Simulation summary

Q: What does PBE0 give for YAl2GaN4 (Cmmm, no. 65) (under biaxial strain of +4.5% in the (010) plane)?
A: The calculated direct gap Eg,dir is 3.229 eV.

Task: estimate the SevenNet-l3i5 (machine-learned potential) result for Cs3P (Fm-3m) (at 2 GPa).
Answer: bulk elastic modulus 24 GPa

Task: estimate the HSE06@PBE result for half-Heusler LiMgP (F-43m) (+1% uniaxial strain along [110]).
Answer: calculated E_gap 2.17 eV
Experimentally, unstrained LiMgP (F-43m) has a band gap of 2.43 eV (optical).

Task: estimate the PET-OMAD-S (machine-learned potential) result for MgCdHg3ZnTe6 (P1, no. 1) (+3.6% [010] uniaxial strain, lateral dimensions fixed).
Answer: strain energy per atom 7.680 meV atom⁻¹ and σ_uniaxial (tensile > 0) 2.002 GPa

Task: estimate the PET-OMAD-S (machine-learned potential) result for alpha-LiBi.
Answer: mean atomic volume 23.1 Å^3/atom

Q: What does DFT (PBE) give for RbMoRuAs2 (I-4m2) (+1.6% uniaxial strain along [110])?
A: The strain averaged over the two transverse directions is -0.581 %.

Task: estimate the AM05 result for tetragonal rutile stannic oxide.
Answer: elastic constant C33 388.7 GPa, elastic constant C44 83.22 GPa and Poisson's ratio νH in the Hill approximation 0.301
In experiments on SnO2 (P42/mnm), the C33 is 449.6 GPa (cassiterite (rutile structure), 298 K), the C44 is 103.7 GPa (single crystal) and the Poisson's ratio is 0.29 (single crystal, Voigt-Reuss-Hill average of ultrasonic elastic constants).

Task: estimate the DFT-LDA result for MnRu4 (R-3m, no. 166).
Answer: density of states N(E) averaged over approximately EF ± 0.2 eV 1.198 states/eV per atom

Task: estimate the r2SCAN meta-GGA result for cobalt monosilicide (CoSi) (Pmmn, no. 59).
Answer: D_calc 6.598 g cm⁻³, nearest-neighbor distance averaged over all atoms 2.332 Å, lattice parameter a 2.756 Å, lattice parameter b 3.342 Å, cell parameter along the c axis 4.756 Å and ⟨dNN⟩ (Co site, 6-fold coordination) 2.347 Å
Experiment gives CoSi (FeSi type, P213) a density of 6.571 g/cm³ (X-ray).

Q: What does PET-OMAD-S (machine-learned potential) give for Hf2SiC (P4/mmm, no. 123) (remark: without LO-TO splitting)?
A: The top zone-centre optical mode is 452 cm^-1.

Task: estimate the HSE03 result for In3GaP2As2 (P-4m2, no. 115).
Answer: calculated direct gap Eg,dir 0.888 eV

Task: estimate the DFT (PBE) result for Sc2AlN3 (P-3m1).
Answer: bulk elastic modulus 212 GPa

Q: What does RPBE give for tungsten mononitride (WN) (P6_3mc, no. 186) (initialized in the P63mc phase)?
A: The calculated E_gap is 0.00 eV.

Task: estimate the PET-OMAD-S (machine-learned potential) result for cubic Cs3Sb (Fm-3m) (+2.4% uniaxial strain along [110]).
Answer: mean atomic volume 46.1 Å^3/atom

Q: What does AM05 give for InHgO (P4/mmm, no. 123)?
A: The calculated E_gap is 0.00 eV.

Q: What does DFT (PBE) give for In5GaN6 (Pmm2, no. 25)?
A: The formation energy from the elements is 0.06 eV atom⁻¹.

Q: What does r2SCAN meta-GGA give for Al4Ta3C6 (R-3m, no. 166)?
A: The mean atomic volume is 11.2 Å^3/atom.

Q: What does SevenNet-l3i5 (machine-learned potential) give for TiNbSi4 (F222, no. 22) (ε_[100] = -0.8%, uniaxial)?
A: The mean atomic volume is 14.4 Å^3/atom.

Q: What does rigid-ion Morse (force field) give for Ba2ZrSnO6 (Fm-3m) (+2.4% shear strain between [001] and [110])?
A: The strain energy per atom is 2.329 meV atom⁻¹ and the shear stress τ is 2.160 GPa.

Q: What does MACE-MPA-0 (machine-learned potential) give for CuAlC2O6 (R-3, no. 148) (under biaxial strain of +0.75% in the (0001) plane) (remark: without LO-TO splitting)?
A: The top zone-centre optical mode is 1348 cm^-1.

Q: What does DFT (PBE) give for scandium chromite (ScCrO3) (R3c, no. 161) (spin-paired calculation)?
A: The lattice parameter a is 5.113 Å, the cell parameter along the c axis is 13.81 Å, the D_calc is 4.619 g cm⁻³ and the nearest-neighbor distance averaged over all atoms is 1.969 Å.

Task: estimate the DFT (PBE) result for MoFe2B4 (Immm, no. 71).
Answer: mean atomic volume 8.3 Å^3/atom
When MoFe2B4 (Immm) is measured, the volume is 8.47 Å³/atom (diffraction).

Q: What does HSE06 hybrid DFT give for a 2D form of ZrSnS2Se2 (remark: doubtful)?
A: The VBM depth below vacuum is 6.42 eV.

Q: What does DFT (PBEsol) give for Ge5As3 (Pm-3m, no. 221) (remark: doubtful: it includes the strain energy of another functional's geometry)?
A: The formation energy from the elements is 0.11 eV atom⁻¹.

Task: estimate the r2SCAN meta-GGA result for ordered NaIn0.5Al0.5 (F-43m, no. 216).
Answer: density of states N(E) averaged over approximately EF ± 0.2 eV 0.118 states/eV per atom

Task: estimate the DFT (PBE) result for CdHg2Te3 (C2) (remark: doubtful).
Answer: average high-frequency dielectric constant 11.76 and polarization-averaged long-wavelength refractive index 3.429

Task: estimate the PBE+D3(BJ) result for beta-GaSe (P63/mmc).
Answer: calculated direct gap Eg,dir 0.838 eV
Experiment gives GaSe (P63/mmc) a smallest direct gap of 1.97 eV (powder, diffuse reflectance).

Q: What does MS2 give for Ta2VCN2 (P3m1) (remark: doubtful: it includes the strain energy of another functional's geometry)?
A: The formation energy from the elements is -0.85 eV atom⁻¹.

Task: estimate the SevenNet-l3i5 (machine-learned potential) result for SrNi2As2 (P4/nmm).
Answer: mean atomic volume 17.6 Å^3/atom

Q: What does DFT (PBEsol) give for AlVS4 (I-4) (on the lattice of AlVSe4)?
A: The nearest-neighbor distance averaged over all atoms is 2.176 Å and the ⟨dNN⟩ (S site, 2-fold coordination) is 2.218 Å.

Task: estimate the DFT (PBE) result for Cd2SnSiN4 (Pc, no. 7) (+4.5% shear deformation between [010] and [001]).
Answer: calculated direct gap Eg,dir 0.549 eV

Q: What does DFT-LDA give for CSi7 (Amm2) (-1.2% biaxial strain in the (100) plane)?
A: The mean atomic volume is 16.6 Å^3/atom.